Computed values

Formula & Space group & System & Theory & Remark & Cell volume per atom [Å^3/atom] & experiment \\
\hline
Ni3CuIn2 & P-6m2 & at 12 GPa & PBE & - & 13.5 & - \\
zinc-blende MgTe & - & - & r2SCAN & - & 33.7 & MgTe (P63mc): volume = 32.42 Å³/atom (diffraction) \\
rock-salt YN & - & - & LAK & - & 15.0 & volume = 14.50 Å³/atom (diffraction) \\
ordered Hf0.5Ti0.5O2 & Pmn21 & - & PBE & - & 11.7 & - \\
Ga4TeSeS2 & Fmm2 & - & PBEsol & - & 22.6 & - \\
GaN & - & - & PBE & - & 11.9 & volume = 11.52 Å³/atom (diffraction) \\
CoSi & P63/mmc & - & PBE & - & 14.9 & - \\
ordered Al0.5Ga0.5As & F-43m & - & PBE & - & 23.6 & - \\
HfWSi & F-43m & - & PBEsol & - & 19.1 & - \\
Cd6S2SeTe3 & Cm & +2% biaxial strain in the (001) plane & Stillinger-Weber (force field) & - & 30.4 & - \\
bixbyite Al2O3 & - & - & PBEsol & - & 8.8 & Al2O3 (R-3c): volume = 8.47 Å³/atom (diffraction) \\
KCoSe2 & C2/c & - & MACE-MPA-0 (machine-learned potential) & not the ground state & 26.6 & - \\
TaMoTe4 & P-6m2 & - & r²SCAN+rVV10 & - & 26.7 & - \\
rock-salt AlAs & Fm-3m & - & r2SCAN & - & 18.2 & AlAs (F-43m): volume = 22.67 Å³/atom (diffraction) \\
ordered W0.5Mo0.5Te2 & P-6m2 & +0.5% biaxial strain in the (0001) plane & optB88-vdW & - & 27.4 & - \\
Pt5InP & P4/mmm & +1.5% biaxial strain in the (001) plane & MACE-MPA-0 (machine-learned potential) & - & 16.3 & - \\